Simulation summary

At the PBE+D3(BJ) level, HfMo₂ReS₈ in P3m1 (uniaxial strain ∥ [0001]: -4.5%) shows a net spin moment of 0.0 μB per atom.
At the PET-OMat-S (machine-learned potential) level, CdS in P63mc (on the lattice of HgS) shows an elastic stiffness constant C44 of 16.08 GPa, a ν (Hill average) of 0.327, a polycrystalline longitudinal sound velocity of 3.973 km/s, a S-wave velocity of the polycrystalline material of 2.015 km/s and a Θ_D (elastic) of 224.1 K. As measured, unstrained CdS (P63mc) has a Poisson's ratio of 0.364 (isotropic average of measured elastic constants), a transverse speed of sound of 1.76 km/s and a Debye temperature of 215 K (from elastic constants, low-temperature limit, T = 0). As measured, unstrained CdS (hexagonal, P63mc) has a C44 of 14.9 GPa (single crystal, constant electric field). As measured, unstrained CdS (hexagonal, point group 6mm, P63mc) has a longitudinal speed of sound of 4500 m/s (single crystal, extensional mode).